{"formula": "GeSiN2O", "sg": "P21, no. 4", "case": "point defect v_N (q = 0) (next to 1 Ge and 2 Si), 30-atom cell", "xc": "HSE06@PBE", "calculated largest energy gap near the Fermi level [eV]": 2.002, "calculated occupied-unoccupied gap [eV]": 1.330, "net magnetic moment of the simulation cell (spin only) [Bohr magnetons]": 1, "largest local spin magnetic moment μ_spin [Bohr magnetons]": 0.139}
{"formula": "InGaZnO4", "sg": "R3m, no. 160", "case": "point defect N_O (next to 1 Ga and 3 Zn), 1 in 16", "xc": "HSEsol", "calculated largest energy gap near the Fermi level [eV]": 1.217, "calculated occupied-unoccupied gap [eV]": 0.000, "net magnetic moment of the simulation cell (spin only) [Bohr magnetons]": 1, "largest local spin magnetic moment μ_spin [Bohr magnetons]": 0.481, "observed": "undoped InGaZnO4 (R-3m): band gap = 3.27 eV (powder, optical gap)"}
{"formula": "GeSb2Se2Te2", "case": "point defect Ge_Sb (q = 0) (next to 6 Te) in a sheet, 28-atom cell", "xc": "RPBE", "calculated largest energy gap near the Fermi level [eV]": 0.675, "calculated occupied-unoccupied gap [eV]": 0.000}
{"formula": "ordered MgGe0.5Si0.5N2", "sg": "Pc, no. 7", "case": "point defect H_i (q = 0), 32-atom cell", "xc": "PBE", "calculated largest energy gap near the Fermi level [eV]": 2.232, "calculated occupied-unoccupied gap [eV]": 0.000}
{"formula": "InPS4", "sg": "C2", "case": "Si substituting for P, under +0.75% of biaxial strain in the (100) plane, 1 in 5", "xc": "PBEsol", "calculated largest energy gap near the Fermi level [eV]": 2.202, "calculated occupied-unoccupied gap [eV]": 0.000, "observed": "undoped InPS4 (I-4): band gap = 3.44 eV"}
{"formula": "MoSSe", "sg": "P63mc", "case": "neutral S interstitial, 24-atom cell", "xc": "TASK", "calculated largest energy gap near the Fermi level [eV]": 0.394, "calculated occupied-unoccupied gap [eV]": 0.394, "observed": "MoSSe (P3m1): optical gap = 1.78 eV (film, 1 layer, 0 K, photoluminescence of the neutral exciton)"}
{"formula": "SnPS3", "sg": "R-3", "xc": "HSE06", "calculated largest energy gap near the Fermi level [eV]": 2.098, "calculated occupied-unoccupied gap [eV]": 2.098}
{"formula": "ordered Hf0.75Ti0.25O2", "sg": "I-42m, no. 121", "case": "point defect Ti_Hf (q = 0) (8-fold site), 24-atom cell", "xc": "RPBE", "calculated largest energy gap near the Fermi level [eV]": 2.474, "calculated occupied-unoccupied gap [eV]": 2.474}